Crystal	Symmetry	System	Method	Remark	Highest Γ-point phonon frequency [cm-1]	measured
indium gallium aluminum nitride InGaAl3N5	#160	-	DFT-PBEsol	without LO-TO splitting	826	-
CsBrCl2	#166	-	DFT-PBEsol	without LO-TO splitting	274	-
tin silicide SnSi3	#164	on the lattice of GeSi3	GFN1-xTB (tight binding)	without LO-TO splitting	520	-
Mg-Zr compound MgZr3	#187	-	PET-OMat-S (machine-learned potential)	without LO-TO splitting	232	-
CsVOBrCl3	#1	-	DFT-PBEsol	without LO-TO splitting	1043	-
KICl2	#166	-	HSE03	without LO-TO splitting	266	-
open-framework Si (Si24)	Cmcm	-0.5% biaxial strain in the (010) plane	DFT (LDA)	without LO-TO splitting	538	unstrained Si (Fd-3m): highest zone-centre phonon = 521 cm⁻¹ (at room temperature, by Raman spectroscopy)
sodium silver selenide NaAgSe	#216	-	PET-OMat-S (machine-learned potential)	without LO-TO splitting	185	-
CaCu2Se2	P-3m1	-	DFT-PBEsol	without LO-TO splitting	217	-
Sc-Zn-Ga compound Sc2ZnGa	#123	-	PET-OMAD-S (machine-learned potential)	without LO-TO splitting	274	-
Ta-Mo-Pt compound Ta3Mo3Pt2	#155	-	EAM (force field)	without LO-TO splitting	288	-
In4PAsN2	#111	-	PET-OMAD-S (machine-learned potential)	without LO-TO splitting	455	-
TiCu2Ge	P4/mmm	-	SevenNet-l3i5 (machine-learned potential)	without LO-TO splitting	239	-
Cs2PbBrI3	#71	+0.8% biaxial strain in the (001) plane	DFT-r2SCAN	without LO-TO splitting	91	-
HfZrPtSe6	P3m1	+1.12% shear strain between [11-20] and [1-100]	r²SCAN+D3(BJ)	without LO-TO splitting	268	-
indium arsenide In3As2	#166	-	DFT-r2SCAN	without LO-TO splitting	152	-
LaY2In3	P4/mmm	-	DFT-PBEsol	without LO-TO splitting	149	-
Mn4CP	#97	-	SevenNet-l3i5 (machine-learned potential)	without LO-TO splitting	485	-
cesium strontium lead selenide Cs2SrPb2Se4	#12	-1.5% biaxial strain in the (001) plane, other dimensions held	DFT-PBEsol	without LO-TO splitting	178	-
Ga2S2Te	#109	-	DFT-r2SCAN	without LO-TO splitting	384	-
cesium potassium chloride CsK3Cl4	#65	+3% biaxial strain in the (010) plane	DFT-PBEsol	without LO-TO splitting	160	-
InGa3NAs3	#6	+1% biaxial strain in the (010) plane	DFT-r2SCAN	without LO-TO splitting	535	-
Zr4InN2S	#187	-	SevenNet-0 (machine-learned potential)	without LO-TO splitting	407	-
Li3TaSe3S	#8	-	DFT-HSE06	without LO-TO splitting	410	-
yttrium platinum silicide Y2Pt3Si	#166	-	PET-OMat-S (machine-learned potential)	without LO-TO splitting	261	-
cadmium zinc selenide CdZn2Se3	#44	at 4 GPa	DFT-r2SCAN	without LO-TO splitting	241	-
strontium cadmium fluoride SrCd2F6	#162	-	DFT-PBEsol	without LO-TO splitting	406	-
B2 RuAl	-	+1.5% biaxial strain in the (110) plane, other dimensions held	DFT (LDA)	without LO-TO splitting	317	-
nickel antimonide NiSb2	#225	on the lattice of PtSb2	optB88-vdW	without LO-TO splitting	92	-
Ir-Mg-Al compound Ir2MgAl	#123	-	BLYP	without LO-TO splitting	350	-
barium tin oxide BaSnO3	#12	-	rVV10	without LO-TO splitting	647	BaSnO3 (cubic perovskite, Pm-3m): highest zone-centre phonon = 723 cm⁻¹ (single crystal, LO3 mode, flux-grown, far-IR spectroscopy)
aluminum phosphide AlP	#136	-1.5% uniaxial strain along [001]	DFT-PBEsol	without LO-TO splitting	466	-